Simulation summary

We ran HSE06 on the indium gallium zinc oxide InGaZnO4 (space group R3m) (+3% shear strain between [0001] and [11-20]) and found that its calculated smallest direct gap is 2.943 eV. As measured, unstrained InGaZnO4 (R-3m) has a band gap of 3.5 eV (single crystal).
When MoPd3 intermetallic (space group P6_3/mmc) is calculated with r²SCAN, the volume is 14.9 Å³/atom.
We ran HSE06 on SrCaPt3Zn (space group R3m) (at 20 GPa) and found that its density of states within about 0.2 eV of the Fermi level is 0.194 states/eV per atom.
When the magnesium cadmium oxide Mg5CdO6 (space group P2/m) is calculated with r²SCAN, the lowest optical phonon at the zone centre (negative if imaginary) is 138.7 cm⁻¹, the mean lattice thermal conductivity at 300 K is 9.555 W/(m K) and the mean lattice thermal conductivity at 300 K with a single isotope of each element is 9.862 W/(m K).
When HfS2SnTe2 (space group P3m1) (+1% uniaxial strain along [11-20]) is calculated with r2SCAN+D3(BJ), the lowest optical phonon at the zone centre (negative if imaginary) is 16.09 cm⁻¹.
We ran evGW0@r2SCAN on CdSSeZn (space group P-4m2) and found that its calculated smallest direct gap is 2.312 eV. As measured, Cd0.5Zn0.5S0.5Se0.5 (wurtzite, P63mc) has a band gap of 2.45 eV (film, 300 K, optical transmission).
We ran LDA on MgO3Si (space group R32) and found that its formation energy is -3.09 eV/atom. Experimentally, MgO3Si (enstatite, Pbca) has a formation enthalpy of -1549 kJ/mol (298 K).
We ran MACE-MPA-0 (machine-learned potential) on the manganese cobalt copper nitride MnCo2CuN (space group P4/mmm) and found that its lowest optical phonon at the zone centre (negative if imaginary) is 107.9 cm⁻¹.
We ran LDA (VWN) on RuPdAs (space group F-43m) and found that its calculated band gap is 0.00 eV.
When the indium gallium aluminum phosphide In2Ga3AlP6 (space group P3m1) is calculated with GGA-PBEsol (remark: doubtful), the mean electronic relative permittivity is 10.22, the mean lattice thermal conductivity at 300 K is 32.44 W/(m K), the lattice thermal conductivity across the c axis at 300 K is 38.16 W/(m K), the lattice thermal conductivity along the c axis at 300 K is 21.00 W/(m K), the mean lattice thermal conductivity at 300 K with a single isotope of each element is 33.20 W/(m K) and the long-wavelength refractive index (mean over directions) is 3.197.
When Cd2Hg2SSe2Te (space group C2) is calculated with HISS+SOC, the calculated band gap is 0.96 eV.
We ran rev-vdW-DF2 on Sn2Ge2SSe3 (space group Pm) and found that its calculated band gap is 0.69 eV.
When the scandium gallium aluminum nitride ScGa2AlN4 (space group Cmmm) (+3% biaxial strain in the (010) plane, other dimensions held) is calculated with HSE06, the calculated band gap is 1.35 eV.
When SnGe4Se4Te (space group R3m) is calculated with B3PW91, the calculated smallest direct gap is 1.141 eV.
We ran r²SCAN on RhAsSe (space group Pca21) (remark: without LO-TO splitting) and found that its highest zone-center phonon frequency is 285 cm-1.
We ran HSE06+D3 on tetragonal CHN (at 3 GPa) (remark: without LO-TO splitting) and found that its highest zone-center phonon frequency is 3189 cm-1.
When the gallium tantalum oxide GaTaO4 (space group F-43m) is calculated with r2SCAN+D3(BJ)-ATM, the volume is 24.9 Å³/atom.
When the zirconium niobium tantalum nitride Zr2NbTaN4 (space group Pmm2) is calculated with MS-PBEl, the formation energy is -1.28 eV/atom.
When As2SbZn (space group Cm) is calculated with PET-OMAD-S (machine-learned potential), the shear modulus (Hill average) is 28.89 GPa, the Young's modulus (Hill average) is 75.24 GPa, the Poisson's ratio (Hill average) is 0.302, the longitudinal speed of sound in a polycrystal is 3.972 km/s, the transverse speed of sound in a polycrystal is 2.114 km/s and the elastic Debye temperature is 252.3 K.
When RuZn2Ga intermetallic (space group P6_3/mmc) is calculated with GGA-PBEsol (remark: without LO-TO splitting), the highest zone-center phonon frequency is 272 cm-1.
We ran r²SCAN on NbFeSb (space group F-43m) (-2% biaxial strain in the (001) plane) (remark: without LO-TO splitting) and found that its highest zone-center phonon frequency is 281 cm-1.
When the tantalum chromium nitride TaCr2N (space group Cmmm) is calculated with HSE06, the volume is 11.3 Å³/atom.
When La2Ru2Zn (space group Immm) is calculated with PBEsol+DMFT, the largest lasting moment of a d shell in the paramagnet is 0.160 μB, the largest instantaneous moment of a d shell is 1.488 μB and the mass enhancement of the quasiparticles is 1.209.
We ran r²SCAN on LaCd2HgSi (space group I4mm) (remark: without LO-TO splitting) and found that its highest zone-center phonon frequency is 299 cm-1.